{"compound": "PdNi2Sb4", "space_group": "C2/m", "system": "(001) face, 15.9 Å film", "method": "PBE", "density of states within about 0.2 eV of the Fermi level [states/eV per atom]": 0.519}
{"compound": "WGeSi", "space_group": "I4mm", "system": "(100) face, 9.8 Å film", "method": "r2SCAN", "work function [eV]": 4.88}
{"compound": "W2Nb5TiC4", "space_group": "Pm", "method": "PBEsol", "volume [Å³ per atom]": 13.2}
{"compound": "TiPtSiGe", "space_group": "Pmc21", "method": "PBE", "density of states within about 0.2 eV of the Fermi level [states/eV per atom]": 0.621}
{"compound": "Ru2B3", "space_group": "P63/mmc", "method": "PET-MAD-S 1.6 (machine-learned potential)", "volume [Å³ per atom]": 9.4, "measured": "volume 9.36 Å³/atom (diffraction)"}
{"compound": "ordered Ge0.5Si0.5O2", "space_group": "C2/m", "method": "PBEsol", "lattice constant a [Å]": 9.438, "lattice constant b [Å]": 3.625, "lattice constant c [Å]": 7.230, "density [g/cm³]": 4.771, "mean distance to the nearest neighbour [Å]": 1.802, "β of the conventional cell [°]": 112.0}
{"compound": "TiSiO4", "space_group": "C2", "method": "PBEsol", "mean distance from Ti to its 4 nearest neighbours [Å]": 1.801}
{"compound": "WN", "space_group": "P63mc", "system": "(10-10) face, 10.1 Å film", "method": "PBE", "work function [eV]": 4.83, "measured": "WN (phase not stated): work function 5 eV"}
{"compound": "HfN", "space_group": "P63/mmc", "system": "neutral Hf vacancy, under -3% of biaxial strain in the (0001) plane, 36-atom cell, Hf-rich", "method": "MACE-MPA-0 (machine-learned potential)", "formation energy [eV]": 2.80}
{"compound": "rock-salt TaC", "space_group": "Fm-3m", "method": "SCAN", "density of states within about 0.2 eV of the Fermi level [states/eV per atom]": 0.306, "mean Fermi velocity [10⁵ m/s]": 9.910}
{"compound": "TiHfSiGeO8", "space_group": "I-4m2", "method": "PBE+U", "remark": "doubtful", "mean electron effective mass [electron masses]": 5.96}
{"compound": "CuPt-ordered GaP0.5As0.5", "system": "(11-20) face, 9.8 Å film", "method": "r2SCAN", "ionization potential [eV]": 5.35}
{"compound": "Fe3Co5Pt8", "space_group": "Amm2", "method": "PBEsol", "density of states within about 0.4 eV of the Fermi level [states/eV per atom]": 1.045, "spin polarisation near the Fermi level [%]": -48.46, "largest spin moment on one atom [μB]": 2.930}
{"compound": "TlInS2-II", "space_group": "R-3m", "system": "(11-20) surface, 7.7 Å film", "method": "HSE06", "theoretical smallest direct gap [eV]": 1.751, "measured": "bulk TlInS2 (layered, C2/c): smallest direct gap 2.58 eV (10 K, absorption and reflection spectroscopy)"}
{"compound": "wurtzite MgTe", "space_group": "P63mc", "system": "Sb_{Te} defect, 1 in 18", "method": "PBEsol", "net spin moment of the cell [μB]": 1, "largest spin moment on one atom [μB]": 0.219}
{"compound": "4H-SiC", "space_group": "P63mc", "system": "(10-10) surface, 10.7 Å film, hydrogen-capped", "method": "HSE06@PBE", "electron affinity [eV]": 2.02}
{"compound": "Fe", "system": "(110)-oriented film, about 10 Å thick, with Co for the outermost Fe", "method": "PBE", "work function [eV]": 4.78}
{"compound": "BaSr2Ti2SnO9", "space_group": "P3m1", "method": "PBEsol", "mean electron effective mass [electron masses]": 1.07}
{"compound": "ordered Hg0.8Zn0.2Te", "space_group": "Cm", "system": "As_{Te} defect (site 5 of 5), 1 in 15", "method": "SevenNet-l3i5 (machine-learned potential)", "substitution energy [eV]": 0.45}
{"compound": "ordered In0.5Ga1.5O3", "space_group": "Cm", "system": "V_{O}^0 defect (site 3 of 6), 30-atom cell, from the pure elements", "method": "MACE-MPA-0 (machine-learned potential)", "formation energy [eV]": 4.61}
{"compound": "zincblende Si0.5Ge0.5", "system": "(110) face, 7.8 Å film, hydrogen-capped", "method": "revTPSS", "remark": "doubtful: it includes the strain energy of another functional's geometry", "surface energy relative to the bulk and H2 molecules [J/m²]": 0.247}
{"compound": "Sn2CuAu", "space_group": "P-3m1", "system": "(10-10) face, 3.7 Å film", "method": "PBEsol", "mean distance to the nearest neighbour [Å]": 2.612, "distance between the film's outermost nuclei [Å]": 1.886, "shortest distance between two atoms [Å]": 2.610}
{"compound": "pyrite-type CdSe2", "system": "(001) face, 13.5 Å film", "method": "r2SCAN", "electron affinity [eV]": 4.24}
{"compound": "ordered Sn1.5Ge0.5C", "space_group": "P3m1", "system": "B_{C} defect (site 1 of 4), 25% B", "method": "LDA (VWN)", "density of states within about 0.4 eV of the Fermi level [states/eV per atom]": 0.180}